LDA gives trigonal CdMgSSe (space group P3m1, No. 156) (at 8 GPa) a computed band gap of 1.8 eV. RS-DDH predicts that rhombohedral ZnMg3Se4 (space group R-3m, No. 166) (at 2.5 GPa) has a computed band gap of 1.9 eV. HSE06 gives Rb2TeS2 (space group Cmc21) (+3% biaxial strain in the (001) plane) a computed band gap of 2.0 eV. revTPSS gives rhombohedral NiRhSi4 (space group R-3m, No. 166) a computed band gap of 0.0 eV. HSEsol gives cubic GaAuZr (space group F-43m, No. 216) a computed band gap of 0.9 eV. HSE06 gives hexagonal PdBaO3 (space group P6322, No. 182) a computed band gap of 3.5 eV. HSE06 gives rhombohedral AlScBi2O6 (space group R3, No. 146) a computed band gap of 4.1 eV. r²SCAN gives rhombohedral Si2GeSn (space group R3m, No. 160) (+2.4% biaxial strain in the (0001) plane, other dimensions held) (remark: doubtful: the gap is so narrow that the bands may be crossed or inverted) a computed band gap of 0.0 eV. HSE06 predicts that tetragonal HgCdS2 (space group P-4m2, No. 115) (at 8 GPa) has a computed band gap of 1.3 eV. HSE06 gives Al4RhNi (space group I4/mmm) (on the lattice of Mg4RhNi) a computed band gap of 0.0 eV. HISS predicts that hexagonal Al6ZrY2 (space group P6/mmm, No. 191) has a computed band gap of 0.0 eV. HISS predicts that tetragonal In3N2P (space group I-4m2, No. 119) (remark: doubtful) has a computed band gap of 0.3 eV. r²SCAN predicts that rhombohedral GaPd2Ba (space group R-3m, No. 166) has a computed band gap of 0.0 eV. SOGGA predicts that CuInTe2 (space group I-42d) (remark: doubtful: the gap is so narrow that the bands may be crossed or inverted) has a computed band gap of 0.1 eV. In experiments on CuInTe2 (I-42d), the band gap is 0.95 eV. PBEsol predicts that CaLaAgCu (space group F-43m) has a computed band gap of 0.0 eV. r2SCAN+SOC predicts that hexagonal Sn2Mg (space group P-62m, No. 189) has a computed band gap of 0.0 eV. HSE06 predicts that MgZn5S2Se4 (space group Cm) (-1.5% uniaxial strain along [001]) has a computed band gap of 2.8 eV. r2SCAN+D3(BJ)+SOC predicts that trigonal Pt2ZrS2Se4 (space group P3m1, No. 156) has a computed band gap of 0.0 eV. PBEsol predicts that tetragonal AuNbTiTa (space group P4mm, No. 99) has a computed band gap of 0.0 eV. HSEsol+SOC predicts that monoclinic InPdHf4 (space group P2/m, No. 10) has a computed band gap of 0.0 eV. PBEsol predicts that rhombohedral Ga2TeSe (space group R-3m, No. 166) (+1.5% shear strain between [11-20] and [1-100]) has a computed band gap of 0.0 eV. In the lab, GaTe0.5Se0.5 (alloy, monoclinic, C2/m) shows a band gap of 1.8 eV (nanostructure, photoluminescence). HISS+SOC gives tetragonal rhodium monoboride (RhB) (space group I4/mmm, No. 139) a computed band gap of 0.0 eV. HSE12 gives XA-type AlFeMn2 (on the lattice of Mn2FeGa) a computed band gap of 0.0 eV. HISS+SOC gives trigonal PtTiS3Se (space group P3m1, No. 156) (-1.6% biaxial strain in the (0001) plane) a computed band gap of 0.8 eV.